Lu2Te5O13 (P-1): theory against experiment

### Volume
| source | value | notes |
|---|---|---|
| r2SCAN+D4 | 14.8 Å³/atom | calculated |
| r2SCAN+rVV10 | 14.65 Å³/atom | calculated |
| lab | 14.93 Å³/atom | diffraction |